Q: What does DFT (PBEsol) give for SnGeSi (Cm) (remark: doubtful: it includes the strain energy of another functional's geometry)?
A: The formation energy is 0.1 eV per atom.

Q: What does DFT (PBEsol) give for a two-dimensional (2D) nanosheet of MoReS<sub>4</sub> (+1% uniaxial strain along the shortest lattice vector, other dimensions fixed)?
A: The lowest optical phonon at the zone centre (negative if imaginary) is 107.6 cm⁻¹.

Task: estimate the DFT-LDA result for Al<sub>3</sub>As<sub>3</sub>GaSb (Cm) (+1.5% shear, axes [001] and [010]).
Answer: calculated smallest direct gap 1.014 eV

Task: estimate the DFT (PBE) result for Hf<sub>2</sub>Si<sub>8</sub>TiW (C222).
Answer: volume 15 Å³ per atom

Task: estimate the optB88-vdW result for ordered Cd<sub>0.5</sub>Zn<sub>0.5</sub>S (P-3m1).
Answer: mean electron effective mass 0.23 electron masses

Q: What does PBE0@PBE give for palladous bromide (C2/c) (+3.6% shear, axes [001] and [010])?
A: The calculated smallest direct gap is 2.962 eV.

Task: estimate the GW (G₀W₀@PBE) result for NaOH (P4/nmm).
Answer: calculated band gap 6.3 eV

Task: estimate the MACE-MPA-0 (machine-learned potential) result for Hg<sub>2</sub>Mn<sub>3</sub>O<sub>5</sub> (I4/mmm) (remark: without LO-TO splitting).
Answer: highest zone-center phonon frequency 396 cm⁻¹

Q: What does DFT (PBE) give for a two-dimensional (2D) nanosheet of zirconium(IV) telluride?
A: The density of states within about 0.2 eV of the Fermi level is 0.276 states/eV per atom.

Q: What does WC give for Li<sub>7</sub>O<sub>6</sub>Zr (R3) (remark: doubtful: it includes the strain energy of another functional's geometry)?
A: The formation energy is -2.1 eV per atom.

Task: estimate the DFT (PBEsol) result for C<sub>2</sub>SiZr (P6<sub>3</sub>mc).
Answer: volume 13 Å³ per atom

Task: estimate the HSE06 hybrid DFT result for thenardite (Na2SO4) (Fddd).
Answer: calculated smallest direct gap 7.078 eV

Measurements on unstrained BeSe (adamantine, F-43m) find a band gap of 4.3 eV (300 K).
Q: What does GW (G₀W₀@PBE) give for beryllium selenide (F-43m) (using the BeS cell parameters)?
A: The calculated band gap is 3.3 eV.

As measured, BaMnSb2 (I4/mmm) has a volume of 31.22 Å³/atom (diffraction).
Task: estimate the MACE-MPA-0 (machine-learned potential) result for BaMnSb2 (I4/mmm).
Answer: volume 31 Å³ per atom

Task: estimate the PET-OMAD-S+D3(BJ) (machine-learned potential) result for Al<sub>2</sub>GaInO<sub>6</sub> (R3) (under biaxial strain of +3% in the (0001) plane).
Answer: volume 10 Å³ per atom

Q: What does DFT (PBE) give for BiCu<sub>2</sub>S<sub>3</sub> (P2<sub>1</sub>/c) (remark: doubtful: it includes the strain energy of another functional's geometry)?
A: The formation energy is -0.2 eV per atom.

Task: estimate the HSE06 hybrid DFT result for KLaO<sub>6</sub>Ti<sub>2</sub> (Amm2) (under biaxial strain of +1% in the (001) plane).
Answer: calculated band gap 3.3 eV

Task: estimate the DFT (PBEsol) result for TaSbO5 (Amm2).
Answer: mean electronic relative permittivity 4.708

Task: estimate the r2SCAN meta-GGA result for CaP<sub>2</sub>Pd<sub>2</sub> (I4/mmm).
Answer: lowest optical phonon at the zone centre (negative if imaginary) 68.17 cm⁻¹

Q: What does DFT (PBE) give for AsGa<sub>7</sub>P<sub>6</sub> (Imm2) (uniaxial strain ∥ [100]: +2%, transverse dimensions constant)?
A: The hole mass (harmonic mean over directions) is 0.173 m_e, the energy relative to the unstrained cell is 3.616 meV/atom and the uniaxial stress, positive in tension is 2.817 GPa.

As measured, RuBr3 (P63/mcm) has a volume of 26.69 Å³/atom (293 K, diffraction).
Q: What does PBE+D3(BJ) give for RuBr3 (P63/mcm)?
A: The volume is 26 Å³ per atom.

Q: What does PBE0 give for K2SeBr6 (Fm-3m) (-1% uniaxial strain along [110])?
A: The calculated smallest direct gap is 3.414 eV.

Task: estimate the r2SCAN meta-GGA result for ordered Mg<sub>0.25</sub>Zn<sub>0.75</sub>O (P3m1) (under biaxial strain of +1% in the (0001) plane).
Answer: strain normal to the (0001) plane -1.078 %

Q: What does r2SCAN meta-GGA give for ordered NbAs<sub>0.5</sub>P<sub>0.5</sub> (Imm2) (-0.75% [001] uniaxial strain) (remark: doubtful)?
A: The density of states within about 0.2 eV of the Fermi level is 0.154 states/eV per atom.

Task: estimate the MS2 result for ScTaO4 (P-4m2).
Answer: hole mass (harmonic mean over directions) 1.221 m_e

When Cd4HgTe5 (alloy, F-43m) is measured, the band gap is 1.05 eV (300 K, optical transmission).
Task: estimate the HSE06@PBE result for Cd4HgTe5 (P3m1).
Answer: calculated band gap 0.9 eV

Q: What does DFT (PBEsol) give for ordered Hf<sub>0.25</sub>Zr<sub>0.75</sub>S<sub>2</sub> (P-43m) (remark: without LO-TO splitting)?
A: The highest zone-center phonon frequency is 381 cm⁻¹.

Q: What does r2SCAN meta-GGA give for TaMo2C3 (P-6m2)?
A: The density of states within about 0.4 eV of the Fermi level is 0.378 states/eV per atom.

Task: estimate the MACE-MPA-0 (machine-learned potential) result for Al6PAs3Sb2 (P3m1).
Answer: volume 20 Å³ per atom

Task: estimate the DFT (PBEsol) result for CdCl<sub>6</sub>HgK<sub>2</sub> (P4/mmm) (1.5 GPa).
Answer: volume 27 Å³ per atom

Q: What does PET-OMAD-S+D3(BJ) (machine-learned potential) give for ordered AlP<sub>0.5</sub>As<sub>0.5</sub> (R3m) (under biaxial strain of -1.2% in the (11-20) plane)?
A: The energy relative to the unstrained cell is 2.822 meV/atom and the mean in-plane stress, positive in tension is -1.815 GPa.

Q: What does MACE-MPA-0 (machine-learned potential) give for YZr2Ni3Al3 (Imm2) (-1.2% biaxial strain in the (001) plane)?
A: The volume is 17 Å³ per atom.